First-principles data

| formula | space group | system | theory | remark | result | expt. |
|---|---|---|---|---|---|---|
| tetragonal CaYPd5Si2 | P4/mmm, no. 123 | - | DFT (r2SCAN) | - | cell length a 4.165 angstrom; unit-cell parameter c 8.863 angstrom | - |
| B2 VRu | - | Mo_V, 1 in 16 | DFT (r2SCAN) | - | cell length a 2.997 angstrom; doped-site bond distance d_avg, averaged over the 8 nearest neighbours 2.750 angstrom; relative change in mean atomic volume 1.063 % | - |
| orthorhombic CaSn3Se4 | Cmmm, no. 65 | - | DFT (r2SCAN) | - | cell length a 8.534 angstrom; b 12.04 angstrom; unit-cell parameter c 4.251 angstrom | - |
| tetragonal ZrRhCuSi2 | I-4m2, no. 119 | Zn_Cu, 1 in 5 | DFT (r2SCAN) | - | cell length a 3.773 angstrom; unit-cell parameter c 10.39 angstrom; doped-site bond distance d_avg, averaged over the 8 nearest neighbours 2.540 angstrom; relative change in mean atomic volume 0.527 % | - |
| orthorhombic V2MoGe6 | C222, no. 21 | - | DFT (r2SCAN) | - | cell length a 4.805 angstrom; b 8.323 angstrom; unit-cell parameter c 6.593 angstrom | - |
| cubic SrAu4Sn | F-43m, no. 216 | K_Sr, 1 in 4 | DFT (r2SCAN) | - | cell length a 8.021 angstrom; doped-site bond distance d_avg, averaged over the 16 nearest neighbours 3.358 angstrom; relative change in mean atomic volume -0.078 % | - |
| tetragonal Sc5Pd2Au | I4/mcm, no. 140 | - | DFT (r2SCAN) | - | cell length a 7.248 angstrom; unit-cell parameter c 12.31 angstrom | - |
| monoclinic Tl4SiS4 | Cc, no. 9 | - | hybrid DFT (HSE06) | - | cell length a 12.89 angstrom; b 11.70 angstrom; unit-cell parameter c 7.835 angstrom | a = 12.518, b = 11.241, c = 7.567 Å (crystal structure determination by diffraction, on the paper's own axes) |
| trigonal Ru2Co3 | P3m1, no. 156 | - | DFT-PBEsol | - | cell length a 2.597 angstrom; unit-cell parameter c 20.09 angstrom | - |
| β-gallium(III) oxide | - | - | DFT-PBEsol | - | cell length a 12.28 angstrom; b 3.050 angstrom; unit-cell parameter c 5.814 angstrom; density ρ 5.885 g/cm³; average distance from each atom to its closest neighbor 1.868 angstrom; lattice parameter β (conventional cell) 103.7 degrees | a = 4.982, c = 13.433 Å (298 K, on the paper's own axes), density = 5.94 g/cm³ (β) |
| wurtzite magnesium selenide | - | S_Se, 6.25% S | hybrid DFT (HSE06) | - | cell length a 4.216 angstrom; unit-cell parameter c 6.790 angstrom; doped-site bond distance d_avg, averaged over the 4 nearest neighbours 2.475 angstrom; relative change in mean atomic volume -0.945 % | - |
| trigonal TaWMo3N5 | P3m1, no. 156 | - | DFT (r2SCAN) | - | cell length a 2.882 angstrom; unit-cell parameter c 14.26 angstrom | - |
| V4InC2Sb | P-6m2 | W substituting for V (site 2 of 2), 1 in 16 | DFT (r2SCAN) | - | cell length a 3.119 angstrom; unit-cell parameter c 12.86 angstrom; doped-site bond distance d_avg, averaged over the 3 nearest neighbours 2.098 angstrom; relative change in mean atomic volume 0.462 % | - |
| orthorhombic LaBiTe | Pnma, no. 62 | - | DFT (r2SCAN) | - | cell length a 8.168 angstrom; b 4.461 angstrom; unit-cell parameter c 10.98 angstrom | - |
| RbGaCr2O8 | C2/m | V substituting for Cr, 1 in 6 | hybrid DFT (HSE06) | - | cell length a 8.899 angstrom; b 5.440 angstrom; unit-cell parameter c 8.123 angstrom; doped-site bond distance d_avg, averaged over the 4 nearest neighbours 1.699 angstrom; relative change in mean atomic volume 1.344 % | - |
| monoclinic Fe2Pd8Sb | C2/m, no. 12 | - | DFT (r2SCAN) | - | cell length a 13.88 angstrom; b 4.035 angstrom; unit-cell parameter c 6.159 angstrom; density ρ 10.86 g/cm³; average distance from each atom to its closest neighbor 2.610 angstrom; lattice parameter β (conventional cell) 105.9 degrees | - |
| tetragonal Hf5CuZn4 | P4/mmm, no. 123 | - | DFT (r2SCAN) | - | cell length a 3.266 angstrom; unit-cell parameter c 16.37 angstrom; density ρ 11.58 g/cm³; average distance from each atom to its closest neighbor 2.826 angstrom; shortest interatomic distance 2.799 angstrom | - |
| orthorhombic Sr2Pt4Ga3As | C222, no. 21 | Ni_Pt (site 1 of 3), 1 in 12 | DFT (r2SCAN) | doubtful: the cells may differ in a second way, such as a distortion that only some of them made, so their differences needn't come from the stated change | cell length a 6.350 angstrom; b 6.245 angstrom | - |
| filled skutterudite NdOs4P12 | - | Ru_Os, 1 in 8 | DFT-PBEsol | - | cell length a 8.044 angstrom; doped-site bond distance d_avg, averaged over the 6 nearest neighbours 2.340 angstrom; relative change in mean atomic volume -0.167 % | - |
| Zn3SSeTe | Pm | Bi substituting for Te (site 1 of 2), 1 in 4 | DFT (r2SCAN) | - | cell length a 7.094 angstrom; b 3.991 angstrom; unit-cell parameter c 9.984 angstrom; doped-site bond distance d_avg, averaged over the 4 nearest neighbours 2.638 angstrom; relative change in mean atomic volume 0.431 % | - |
| monoclinic Rb2BaO2 | C2/m, no. 12 | - | DFT-PBEsol | - | cell length a 6.884 angstrom; b 3.976 angstrom; unit-cell parameter c 10.29 angstrom | - |
| TaRh2Zn | I4/mmm | Ga substituting for Zn, 1 in 8 | DFT (r2SCAN) | - | cell length a 4.076 angstrom; unit-cell parameter c 6.991 angstrom; doped-site bond distance d_avg, averaged over the 12 nearest neighbours 2.754 angstrom; relative change in mean atomic volume 0.110 % | - |
| Y3SnTe2 | Immm | I substituting for Te, 5.56% I | DFT (r2SCAN) | - | cell length a 4.401 angstrom; b 6.180 angstrom; unit-cell parameter c 13.21 angstrom; doped-site bond distance d_avg, averaged over the 6 nearest neighbours 3.255 angstrom; relative change in mean atomic volume 0.224 % | - |
| trigonal SrCa3Cu4 | P3m1, no. 156 | - | DFT (r2SCAN) | - | cell length a 4.164 angstrom; unit-cell parameter c 14.80 angstrom | - |